Compound  Space group  System  Theory  Result  experiment
CdCl2-type manganese dichloride  -  u: 4.5, double counting: following, kelvin: 600  PBEsol+DMFT at 600 K with U = 4.5 eV, paramagnetic  DMFT-calculated electronic gap of the paramagnet 4.8 eV; DMFT long-time local moment along one axis in the paramagnetic state, maximum over sites 4.8 Bohr magnetons; maximum DMFT instantaneous local moment √⟨m_z²⟩ 4.86 Bohr magnetons  -
AgPS  Pnma  -  r²SCANh  heat of formation -0.18 eV per atom  -
AgF3 (silver(III) fluoride)  R-3c  -  r²SCANh  volume 14.2 Å³/atom  -
Li2SnF6 (lithium hexafluorostannate)  P-31m  -  r²SCAN+rVV10  shear modulus G 45 GPa; Young's modulus of elasticity 111 GPa  -
CoCr2O7  C2  -  GGA-PBE  magnetization M 0.00 Bohr magnetons per atom  -
SbAsTe4  P2_1  -  r²SCAN+rVV10  heat of formation -0.01 eV per atom  -
LiMgPdSn-type MnFeCoSi  -  -  r2SCAN meta-GGA  heat of formation -0.31 eV per atom  -
Ag2FeGaS4  I-4  -  r²SCAN+rVV10  magnetization M 0.00 Bohr magnetons per atom  -
YRu2  Fd-3m  -  r2SCAN meta-GGA  magnetization M 0.11 Bohr magnetons per atom  -
NH4Cl (ammonium chloride)  F-43m  -  GGA-PBE  magnetization M 0.00 Bohr magnetons per atom  -
Na2BiSb  P2_12_12_1  -  r²SCAN+rVV10  ρ 5.05 g/cm³; decomposition energy (negative if stable) 25 meV/atom; crystal binding energy relative to isolated atoms 2.29 eV per atom  -
EuNi4Cu  P-6m2  -  r2SCAN meta-GGA  ρ 8.97 g/cm³; decomposition energy (negative if stable) 2 meV/atom; crystal binding energy relative to isolated atoms 4.24 eV per atom; DOS(EF) 1.20 per eV per atom  -
YCoGa2  Cmcm  -  r2SCAN meta-GGA  ρ 6.92 g/cm³; decomposition energy (negative if stable) 75 meV/atom; crystal binding energy relative to isolated atoms 4.14 eV per atom; DOS(EF) 0.61 per eV per atom  -
Pd9In  Amm2  -  GGA-PBE  heat of formation -0.16 eV per atom  Pd0.9In0.1 (alloy, Fm-3m): formation enthalpy -22.61 kJ/mol (320 K, liquid-tin solution calorimetry)
Cs2K2Ni3F10  I4/mmm  -  r²SCAN+U  volume 14.9 Å³/atom  -
CsHgBrCl2  P4/mmm  -  r²SCAN+rVV10  ρ 5.18 g/cm³; decomposition energy (negative if stable) 16 meV/atom; crystal binding energy relative to isolated atoms 2.51 eV per atom; DOS(EF) 0.07 per eV per atom  -